Simulation summary

We ran DFT-PBEsol on gamma-MoC in P-6m2 and found that its elastic constant C13 is 178.1 GPa, its elastic constant C33 is 899.5 GPa, its elastic constant C44 is 274.4 GPa, its Drude plasma energy (mean over directions) is 4.286 eV, its Drude plasma energy (in the basal plane) is 4.441 eV and its Drude plasma energy (along c) is 3.959 eV.
We ran DFT-r2SCAN on a sheet of SnSSe (on the lattice of PtSSe) (remark: doubtful) and found that its electron affinity is 5.14 eV.
When CsCl-type FeCo is calculated with DFT-PBEsol, the energy of formation is -0.03 eV/atom.
When rhombohedral GaSc4N5 in R-3m is calculated with optB86b-vdW, the mean electron mass is 0.32 m_e.
We ran MEAM (force field) on monoclinic Ni3Fe2Mn in C2/m (-1% uniaxial strain along [100]) and found that its volume is 11.5 Å³/atom.
We ran RPBE on a nanosheet of Pt2WSe6 (on the lattice of WPt2S6) and found that its calculated band gap is 0.00 eV.
We ran DFT-PBEsol on MnZn4 in Im-3m (remark: not the ground state) and found that its largest spin moment on one atom is 2.776 μB.
When ZrPtS2Se2 in P2/m is calculated with PBE+D3(BJ), the density is 6.606 g/cm³, the mean distance to the nearest neighbour is 2.497 Å, the lattice constant a is 5.886 Å, the lattice constant b is 3.685 Å, the lattice constant c is 5.927 Å and the β of the conventional cell is 96.32 °.
When NbSi2C3 in Imm2 is calculated with SevenNet-l3i5 (machine-learned potential) (remark: without LO-TO splitting), the top optical phonon is 723 cm-1.
We ran DFT-PBE on MgPbZnS3 in Imm2 and found that its hole mass (harmonic mean over directions) is 0.333 m_e.
We ran DFT-PBEsol on trigonal GaIn5N6 in P3m1 (-3% biaxial strain in the (0001) plane) and found that its volume is 14.2 Å³/atom.
When hexagonal PbTaSe2 in P-6m2 is calculated with revPBE, the density of states within about 0.2 eV of the Fermi level is 0.447 states/eV per atom and the mean Fermi velocity is 5.008 10⁵ m/s.
We ran DFT-r2SCAN on Ti3CoSi3Ge in Pm (remark: doubtful: it includes the strain energy of another functional's geometry) and found that its energy of formation is -0.48 eV/atom.
When NiTa2O6 in P42/mnm (spins ferromagnetic) is calculated with DFT (LDA), the largest spin moment on one atom is 1.483 μB. In experiments on NiTa2O6 (P42/mnm), the ordered moment is 1.93 μB (for Ni, at 2 K, by neutron diffraction, on a powder).
We ran DFT (LDA) on monoclinic Al5In2 in C2/m (-1% biaxial strain in the (100) plane) and found that its volume is 18.6 Å³/atom.
We ran RPBE on a sheet of Bi4Te3Se3 (+0.75% biaxial strain in its plane) and found that its ionization energy is 5.34 eV.
When PbSnO3 in Cmcm is calculated with PBE+D3(BJ), the density is 8.740 g/cm³, the mean distance to the nearest neighbour is 2.178 Å, the lattice constant a is 3.227 Å, the lattice constant b is 11.10 Å, the lattice constant c is 7.937 Å and the mean distance from the Sn site to its 6 nearest neighbours is 2.117 Å. In the lab, PbSnO3 (phase not stated) shows a density of 8.1 g/cm³.
We ran optB88-vdW on orthorhombic SnHfO4 in Cmmm and found that its volume is 12.6 Å³/atom.
We ran PET-OMat-S (machine-learned potential) on trigonal TaSi5C6 in P3m1 and found that its elastic constant C44 is 88.89 GPa.
When tetragonal Ag2SrSi2 in I4/mmm (+3% biaxial strain in the (001) plane) is calculated with DFT-PBEsol, the density of states within about 0.2 eV of the Fermi level is 0.323 states/eV per atom and the mean in-plane stress, positive in tension is 3.356 GPa.
We ran DFT (LDA) on trigonal VWSeTe3 in P3m1 (on the lattice of WMoSeTe3) and found that its net moment is 0.12 μB/atom.
When SrGaGeH in P3m1 (+2% biaxial strain in the (10-10) plane) is calculated with DFT-PBE, the lattice constant c is 5.129 Å, the density is 4.703 g/cm³ and the strain normal to the (10-10) plane is -0.909 %.
When trigonal AlB2N2P in P3m1 is calculated with DFT-PBEsol, the elastic Debye temperature is 1022 K.
When trigonal HfSi2CGe2 in P3m1 is calculated with DFT-PBEsol (remark: doubtful: the cells may differ in a second way, such as a distortion that only some of them made, so their differences needn't come from the stated change), the energy of formation is 0.15 eV/atom.
We ran DFT-PBE on rhombohedral SnZn4Se4Te in R3m and found that its hole mass (harmonic mean over directions) is 0.317 m_e.
We ran DFT-PBE on trigonal ZnCdO2 in P3m1 (+2.25% biaxial strain in the (0001) plane, other dimensions held) (remark: without LO-TO splitting) and found that its top optical phonon is 477 cm-1.
When rutile-type SiO2 (at 8 GPa) is calculated with non-SCC DFTB (tight binding), the volume is 7.4 Å³/atom. Experimentally, SiO2 (P42/mnm) at ambient pressure has a volume of 7.75 Å³/atom (diffraction).
When rhombohedral FeSc2LaO6 in R3 is calculated with DFT-PBEsol (remark: doubtful), the calculated band gap is 1.05 eV.
When orthorhombic Al4CuAu in Cccm is calculated with DFT-PBEsol, the energy of formation is -0.22 eV/atom.
We ran DFT-PBEsol on tetragonal Ti2Y2O3S3 in P-4m2 (at 2.5 GPa) and found that its lattice constant a is 3.647 Å, its lattice constant c is 12.15 Å, its density is 4.293 g/cm³, its mean distance to the nearest neighbour is 2.193 Å, its shortest distance from Ti to its first shell of neighbours is 1.887 Å and its longest distance from Ti to its first shell of neighbours is 2.334 Å.
When orthorhombic Hf2SnZrSi4O16 in Immm (-3.6% biaxial strain in the (001) plane) is calculated with DFT-PBE, the energy relative to the unstrained cell is 37.47 meV/atom and the mean in-plane stress, positive in tension is -16.77 GPa.
When B1 SrO is calculated with DFT-r2SCAN, the melting point is 2705 K. Experiment gives it a melting point of 2532 °C, or 2805 K (cubic).